ordered AgIn0.5Al0.5Se2 [I-4] by DFT-r2SCAN => magnetic moment 0.00 μB per atom
TeBr [C2/m] by optB86b-vdW => magnetic moment 0.00 μB per atom
Ti4SiN3 [P63/mmc] by DFT-r2SCAN => magnetic moment 0.00 μB per atom
Sb4Te2S [R-3m] by DFT-HSE06 => magnetic moment 0.00 μB per atom
vysotskite (palladium(II) sulfide) by DFT-r2SCAN => magnetic moment 0.00 μB per atom
Ga4Eu [I4/mmm] by DFT-r2SCAN (remark: the magnetic order is undecided) => magnetic moment 1.39 μB per atom; vs experiment: saturation moment per atom 1.38 μB (single crystal, in a saturating field, saturation magnetization)
double perovskite MoMnBa2O6 by DFT-r2SCAN => magnetic moment 0.00 μB per atom
Cs2SiH6 [Fm-3m] by DFT-r2SCAN => magnetic moment 0.00 μB per atom
ZnCo8Zr3 [R3m] by DFT-r2SCAN => magnetic moment 0.77 μB per atom
Mo2Eu2O7 pyrochlore by DFT-r2SCAN => magnetic moment 1.45 μB per atom
CuHfSiAs [P4/nmm] by DFT-r2SCAN => magnetic moment 0.00 μB per atom
K2SiN2 [Ibam] by DFT-r2SCAN => magnetic moment 0.00 μB per atom
Er2CuS2O14Te2 [P-1] by r2SCAN+U (remark: 4f moments left out) => magnetic moment 0.00 μB per atom
(S8)3(AsI3) [R3m] by DFT-r2SCAN => magnetic moment 0.00 μB per atom
As4Se4 (tetraarsenic tetraselenide) [P21/c] by HSE06+D3 => magnetic moment 0.00 μB per atom
KTeF5 (potassium pentafluorotellurate) [Pbcm] by DFT-r2SCAN => magnetic moment 0.00 μB per atom
MgAs2O6 [P-31m] by DFT-HSE06 => magnetic moment 0.00 μB per atom
Al2S3 (aluminium sulfide) [R-3c] by DFT-r2SCAN => magnetic moment 0.00 μB per atom
Ti5Ga2N3 [R-3m] by DFT-r2SCAN => magnetic moment 0.00 μB per atom
half-Heusler RhTiSb [F-43m] by r2SCANh => magnetic moment 0.00 μB per atom
ordered AgAlSe0.5S1.5 [C2] by r2SCAN+rVV10 => magnetic moment 0.00 μB per atom
NbTe4Br [C2/c] by r2SCAN+rVV10 => magnetic moment 0.00 μB per atom
NiMn2NbAs2 [Pmc21] by DFT-r2SCAN => magnetic moment 0.00 μB per atom
CuPd3Mg4 [R-3m] by DFT-r2SCAN => magnetic moment 0.00 μB per atom
TiCr2Sc2O8 [C2/m] by DFT-r2SCAN => magnetic moment 0.00 μB per atom
Ba2La2CoTe2O12 [R-3] by DFT-r2SCAN => magnetic moment 0.00 μB per atom; vs experiment: saturation moment per atom 0.1105 μB (powder, in a saturating field, 1.3 K, pulsed-field magnetisation)
Ga2Ti5C3 [R-3m] by DFT-r2SCAN => magnetic moment 0.00 μB per atom
FeMn2V8 [C2/m] by DFT-r2SCAN => magnetic moment 0.03 μB per atom
Hf5Ge3 [P63/mcm] by DFT-PBEsol => magnetic moment 0.00 μB per atom
Sc4GeS2 [Cmcm] by DFT-r2SCAN => magnetic moment 0.00 μB per atom
Fe2MnB4 [Immm] by DFT-PBEsol (remark: the magnetic order is undecided) => magnetic moment 0.07 μB per atom
PtCuLa4Ba2O10 [Cmmm] by r2SCAN+U+rVV10 (remark: the magnetic order is undecided) => magnetic moment 0.06 μB per atom